BaMn2CmO6 [P4/mmm] by r2SCAN+U → V/N 11.8 Å³/atom
SrMn2As2 [I4/mmm] by r2SCAN → site magnetic moment (max.) 3.88 μ_B, saturation magnetisation μ_0M_s 0.00 T, magnetic energy difference ΔE = E_other − EFM (lowest-energy other order) -444.6 meV per magnetic atom; vs expt.: SrMn2As2 (trigonal CaAl2Si2-type, P-3m1): ordered moment 3.6 μB (for Mn, neutron diffraction)
CuPaN2 [R-3m] by r2SCAN+rVV10 → net magnetic moment μ 0.00 Bohr magnetons per atom
CsCdAs [P63/mmc] by HSEsol → calculated Eg (direct) 0.50 eV, calculated density 5.23 g/cm³, energy above the lowest-energy combination of other phases 43 meV/atom
Pd2MnGa [I4/mmm] by r2SCAN → bulk modulus K 152 GPa
MgMn4Te5 [Cmcm], transition: Néel by r2SCAN linear response → paramagnetic Curie temperature θp from linear-response theory -508 K, energy width of the spin-wave dispersion from a linear-response (LR) calculation 53 meV, linear-response magnon speed 23.4 km s⁻¹
CaIr4Ga4 [I4/mmm] by r2SCAN → calculated density 12.28 g/cm³, energy above the lowest-energy combination of other phases -16 meV/atom, cohesive energy per atom 5.24 eV per atom, density of states at the Fermi energy 0.29 per eV per atom
BaNbO2N [Pmc21] by PBE → V/N 14.8 Å³/atom